Computed values

Crystal	Space group	Case	Method	Result	lab value
LuRu3B2	P6/mmm	(10-10) surface	PET-MAD (on structures that it relaxed, not DFT)	energy barrier for dissociating gaseous N2 on the surface from a machine learning force field (MLFF), with structures optimised by the same model 0.00 eV; MLIP activation barrier Ea for dissociation of adsorbed N2 at MLIP-optimized geometries 1.49 eV	-
Th-Bi compound ThBi2	P4/nmm	-	GGA-PBE	mean atomic volume 32.4 A^3/atom	volume 31.27 Å³/atom (diffraction)
RbNbO3 (rubidium niobium oxide)	P4mm	-	r2SCAN+rVV10	ΔEf -2.76 eV/atom	-
GaAs, doped with 10^17 cm⁻³ Be, grown at 750 °C with anion share 0.6	-	-	our DFT code (r2SCAN)	common logarithm of the number of holes per cubic centimeter 16.98; log10(compensating charge concentration [cm^-3]) 12.05; log10 dopant solubility [cm^-3] 20.64; thermodynamic supersaturation -1.42 eV	-
PtGa3	Cmcm	-	r2SCAN meta-GGA	ΔEf -0.45 eV/atom	-
Cs3BiTe4 (cesium bismuth telluride)	P1	-	HSE06 hybrid DFT	computed direct band gap 1.77 eV	-
Hf-Ni-Pt compound Hf2NiPt5	P-62m	-	r2SCAN meta-GGA	density 18.51 g cm⁻³; energy above the convex hull of competing phases 27 meV/atom; cohesive energy of the solid 6.75 eV/atom; N(EF) 0.16 per eV per atom	-
PbZrO3 (lead zirconium oxide)	Ima2	-	r2SCAN meta-GGA	ΔEf -2.71 eV/atom	-
LaRhSi	P4/nmm	-	r2SCAN meta-GGA	total magnetic moment per atom 0.00 Bohr magnetons per atom	-
RaBeSe2 (radium beryllium selenide)	P2_1/c	-	r2SCAN+rVV10	mean atomic volume 27.0 A^3/atom	-
W Σ5(310) GB + 2C	-	-	VASP (PBEsol)	EGB -0.799 J/m^2; grain boundary embrittling potency 0.240 eV per solute; dilation perpendicular to the boundary plane 0.414 Å	-
DyMgSi (dysprosium magnesium silicide)	Pnma	(210) slab	r2SCAN meta-GGA	work function φ 3.84 eV	-
Cl2 Mg1 O2 Sr2	I4/mmm	-	HSE06 hybrid DFT	computed Eg 5.32 eV	-
Ba-Au compound BaAu	P-6m2	(11-20) slab	GGA-PBE	surface energy γ 0.43 J/m^2	-
Mg2SiS4	Fd-3m	-	r2SCAN meta-GGA	total magnetic moment per atom 0.00 Bohr magnetons per atom	-
B1 Cu1 S1 Se1	Pna2_1	-	r2SCAN meta-GGA	mean atomic volume 15.5 A^3/atom	-